formula, space group, system, experimental value, functional, remark, result
AlGaCaSe2S2, P21, +1.6% biaxial strain in the (010) plane, -, r2SCAN, -, lowest q = 0 optical phonon frequency ν_opt (minus sign if imaginary) 38.34 cm^-1; average ε∞ 4.955; polarization-averaged long-wavelength refractive index 2.226
AlGaAsSb, Pmm2, -0.5% biaxial strain in the (001) plane, -, HSE06, -, computed direct band gap 1.018 eV
ZrCs2Cl6, P-3m1, -, -, HSE06, -, lowest q = 0 optical phonon frequency ν_opt (minus sign if imaginary) 35.00 cm^-1
WV4Ti, F-43m, "+2% biaxial strain in the (001) plane, other dimensions held", -, HSEsol, -, computed band gap 0.00 eV
Mg4ZnS2Se3, Imm2, -, -, PBEsol, -, total (electronic + ionic) dielectric constant 7.6
ordered Al2Se1.5S1.5, Cm, +1% uniaxial strain along [001], -, r²SCAN+D3(BJ), -, computed direct band gap 2.055 eV
Ti2LiSb3, P-4m2, -, -, PBEsol, without LO-TO splitting, ω_max(Γ) 414 cm^-1
ScCsS2, P63/mmc, at 1.5 GPa, -, HSE06, -, computed direct band gap 3.527 eV
Sc2Pd3In2, R-3m, -, -, PBEsol, -, electrical resistivity at 300 K 25.6 uOhm cm
4H-ZnS, P63mc, -2% uniaxial strain along [11-20], unstrained ZnS (phase not stated): static permittivity = 8.3 (300 K), r2SCAN, -, total (electronic + ionic) dielectric constant 8.4
Ge2BiSbTe5, R3m, -, -, LDA, -, atomic volume 29.8 Å³/atom
Fr2NaGaCl5F, I4mm, -, -, N12, -, reciprocal of the direction-averaged inverse hole effective mass 1.572 m_e
GaRuSr2, R3m, -1.5% biaxial strain in the (0001) plane, -, PBEsol, -, atomic volume 31.1 Å³/atom
SnCuF6, P-1, -, -, r²SCAN+rVV10, -, highest spin magnetic moment among all atomic sites 0.817 μ_B
Ga3Ir2Ti3, P-62m, -, -, SevenNet-l3i5 (machine-learned potential), -, atomic volume 15.9 Å³/atom
As4SOSe4, Cm, -, -, rVV10, -, atomic volume 23.7 Å³/atom
Ga2Cd2CaN4, Cm, -, -, PBEsol+D3, -, atomic volume 13.6 Å³/atom
PbGe2Br6, C2/m, -, -, rVV10, -, lowest q = 0 optical phonon frequency ν_opt (minus sign if imaginary) 15.44 cm^-1
GaMg2, P-62m, -, -, TPSS, -, D(E) averaged from about 0.2 eV below to about 0.2 eV above EF 0.309 states/eV per atom
Zn2Mg2Sr, I4/mmm, -, -, r2SCAN, -, atomic volume 24.0 Å³/atom
VMoTe4, P-6m2, -, -, optB86b-vdW, -, highest spin magnetic moment among all atomic sites 0.867 μ_B
beta-InSe, P63/mmc, -1% uniaxial strain along [11-20], "unstrained InSe (beta polytype, hexagonal, P63/mmc): a = 4.005, c = 16.66 Å (single crystal, X-ray diffraction); unstrained InSe (hexagonal, P63/mmc): density = 5.55 g/cm³", r²SCAN+D3(BJ), -, cell parameter along the c axis 17.00 Å; density 5.448 g/cc; average nearest-neighbor distance 2.638 Å; minimum first-shell distance around Se 2.638 Å; maximum distance from Se to its first-shell neighbors 2.643 Å; ⟨ε⊥⟩ 0.258 %
SbGaPAs, R3m, -, -, HSE06, -, enthalpy of formation -0.01 eV per atom
Hf3STe5, P3m1, -, -, LDA, -, D(E) averaged from about 0.2 eV below to about 0.2 eV above EF 0.294 states/eV per atom